First-principles data

r2SCAN meta-GGA gives lanthanum titanium iron oxide (LaTi2FeO6) (R3, No. 146) a N(E) within ~0.2 eV of E_F of 0.522 states/eV per atom, a spin polarization around the Fermi energy of -98.28 % and a largest single-site spin moment (m_max) of 3.513 μB. HISS gives Rh4NiCu5 (P3m1) (on the lattice of Co4NiCu5) a N(E) within ~0.2 eV of E_F of 0.309 states/eV per atom, a spin polarization around the Fermi energy of -9.14 % and a largest single-site spin moment (m_max) of 1.110 μB. optB86b-vdW+U+SOC predicts that thulium silver telluride (TmAgTe2) (R-3m, No. 166) has a N(E) within ~0.2 eV of E_F of 0.935 states/eV per atom, a largest single-site spin moment (m_max) of 1.479 μB and a magnitude of the largest atomic orbital magnetic moment of 2.593 μB. GGA-PBEsol gives zirconium chromium antimonide (Zr6CrSb2) (P-62m, No. 189) (uniaxially strained by -0.5% along [1-100]) a N(E) within ~0.2 eV of E_F of 0.892 states/eV per atom, a strain energy E_s of 0.179 meV atom⁻¹ and a tension-positive uniaxial stress of -0.557 GPa. r2SCAN meta-GGA predicts that intermetallic Ag2CuIn (P3m1, No. 156) (remark: doubtful) has a N(E) within ~0.2 eV of E_F of 0.265 states/eV per atom. rMS-RPBEl predicts that Ti2ZrSe5Te (P3m1, No. 156) has a N(E) within ~0.2 eV of E_F of 0.228 states/eV per atom. GGA-PBEsol predicts that intermetallic Mn3Co5 (Pmm2, No. 25) (+4.5% biaxial strain parallel to (001), zero out-of-plane strain) (remark: doubtful) has a N(E) within ~0.2 eV of E_F of 1.373 states/eV per atom, a spin polarization around the Fermi energy of 10.70 %, a largest single-site spin moment (m_max) of 1.385 μB, a strain energy E_s of 72.43 meV atom⁻¹ and an average in-plane normal stress (+ tensile, − compressive) of 20.76 GPa. GGA-PBEsol predicts that NbRh2 (Fd-3m) (on the lattice of NbCo2) has a N(E) within ~0.2 eV of E_F of 1.127 states/eV per atom, an arithmetic mean of the Voigt and Reuss shear moduli of 232.3 GPa, an E_Hill of 621.7 GPa, an elastic constant C11 of 869.5 GPa, an elastic constant C12 of 524.6 GPa and an elastic constant C44 of 283.6 GPa. rSCAN predicts that Pb2SnZnTe4 (P4/mmm) has a N(E) within ~0.2 eV of E_F of 0.150 states/eV per atom. r2SCAN meta-GGA predicts that intermetallic Au2CdZn (P4/mmm, No. 123) (initial space group Cmmm) has a N(E) within ~0.2 eV of E_F of 0.222 states/eV per atom. DFT-LDA predicts that L12 Fe3Ge (uniaxially strained by +2% along [001]) has a N(E) within ~0.2 eV of E_F of 1.142 states/eV per atom, a Fermi velocity averaged over the Fermi surface of 1.840 10⁵ m/s, a spin polarization around the Fermi energy of -42.68 %, a largest single-site spin moment (m_max) of 1.908 μB, a magneto-crystalline anisotropy energy per atom (positive values indicate an easy axis) of 0.038 meV atom⁻¹ and a magnetocrystalline anisotropy energy per unit volume (positive values favor an easy axis) of 0.543 MJ/m³. In experiments on unstrained Fe3Ge (Pm-3m), the ordered moment is 2.2 μB (for Fe, magnetization and Mossbauer spectroscopy). HSE06 hybrid DFT predicts that intermetallic Fe7Al (I4/mmm, No. 139) (biaxially strained by +3.6% in the (001) plane) has a N(E) within ~0.2 eV of E_F of 0.470 states/eV per atom, a spin polarization around the Fermi energy of -48.85 % and a largest single-site spin moment (m_max) of 2.921 μB. GAM predicts that intermetallic Ni7Pt2 (P-31m, No. 162) has a N(E) within ~0.2 eV of E_F of 1.782 states/eV per atom, a spin polarization around the Fermi energy of -82.24 % and a largest single-site spin moment (m_max) of 0.788 μB. GGA-PBEsol gives Ga2NAs (R3m, No. 160) (+1.6% biaxial strain parallel to (0001), zero out-of-plane strain) a N(E) within ~0.2 eV of E_F of 0.132 states/eV per atom, a strain energy E_s of 5.581 meV atom⁻¹ and an average in-plane normal stress (+ tensile, − compressive) of 3.235 GPa. r2SCAN meta-GGA gives TaHfW2 (Fm-3m) a N(E) within ~0.2 eV of E_F of 1.071 states/eV per atom, a Fermi velocity averaged over the Fermi surface of 5.927 10⁵ m/s, an arithmetic mean of the Voigt and Reuss shear moduli of 70.04 GPa, an E_Hill of 190.0 GPa, an elastic constant C11 of 309.5 GPa and an elastic constant C12 of 175.8 GPa. r2SCAN+SOC predicts that Ba2LaCoO6 (Fm-3m) (-1% biaxial strain in the (001) plane) has a N(E) within ~0.2 eV of E_F of 0.524 states/eV per atom, a largest single-site spin moment (m_max) of 1.474 μB and a magnitude of the largest atomic orbital magnetic moment of 0.085 μB. HSE12s gives Ba2Pd4As3Sb (P-4m2) a N(E) within ~0.2 eV of E_F of 0.468 states/eV per atom. GGA-PBEsol predicts that Y2Re2CSi2 (C2/m, No. 12) has a N(E) within ~0.2 eV of E_F of 0.538 states/eV per atom. HSE06 hybrid DFT gives FeCo3 (P63/mmc) a N(E) within ~0.2 eV of E_F of 0.268 states/eV per atom, a spin polarization around the Fermi energy of -9.31 % and a largest single-site spin moment (m_max) of 3.269 μB. GGA-PBEsol gives NbWGe2Si2 (C2/m, No. 12) (biaxially strained by -1.6% in the (001) plane) a N(E) within ~0.2 eV of E_F of 0.270 states/eV per atom, a strain energy E_s of 9.637 meV atom⁻¹ and an average in-plane normal stress (+ tensile, − compressive) of -6.631 GPa. HSE06 hybrid DFT gives TaCoNiAl (F-43m) (remark: doubtful: a missing or small moment may come from starting with too little spin, or none) a N(E) within ~0.2 eV of E_F of 0.728 states/eV per atom and a Fermi velocity averaged over the Fermi surface of 2.941 10⁵ m/s. rMS-RPBEl gives intermetallic RuCu3Ga5 (I-4m2, No. 119) (at 20 gigapascals) (remark: doubtful) a N(E) within ~0.2 eV of E_F of 0.381 states/eV per atom. BEEF-vdW gives SnCd4Se4Te (R3m, No. 160) (biaxially strained by +1.6% in the (0001) plane) a N(E) within ~0.2 eV of E_F of 0.139 states/eV per atom. r2SCAN+rVV10 predicts that intermetallic Ti2Ru7 (Fmmm, No. 69) has a N(E) within ~0.2 eV of E_F of 1.194 states/eV per atom.